Calculated properties

At the BLYP level, monoclinic Ca$_{2}$AlNbO$_{6}$ (calcium aluminum niobium oxide) (P2$_{1}$/c) shows an atomic volume of 11.6 Å³ per atom.
According to HSE06+D3, delta-MoN (P6$_{3}$mc) has a calculated electronic band gap of 0.00 eV. In experiments on MoN (P63mc), the band gap is 0 eV (hexagonal, ordered, a metal, no gap).
According to DFT (r2SCAN), trigonal Ge$_{3}$O$_{11}$Pb$_{5}$ (P3) has an E$_{f}$ of -1.57 eV/atom.
According to BLYP, tetragonal HgF (mercury fluoride) (I4/mmm) has a calculated minimum direct band gap of 2.60 eV.
At the rev-vdW-DF2 level, tetragonal Br$_{5}$CsPb$_{2}$ shows a G$_{iso}$ of 10.5 GPa, a Young's modulus of a randomly oriented polycrystal of 26.4 GPa, a Poisson's ratio (polycrystalline average) of 0.253, an elastic modulus C$_{11}$ of 37.1 GPa, an elastic modulus C$_{12}$ of 21.8 GPa and an elastic modulus C$_{13}$ of 9.7 GPa.
At the r²SCAN-L level, rock salt AsYb shows an atomic volume of 24.4 Å³ per atom. Experiment gives it a volume of 23.12 Å³/atom (diffraction).
According to RPBE, perovskite F$_{3}$KMg has an E$_{f}$ of -3.15 eV/atom.
At the optB86b-vdW level, Lu2O3 (Ia-3) shows a cell parameter a of 10.382 Å. As measured, it has a = 10.396 Å (bixbyite).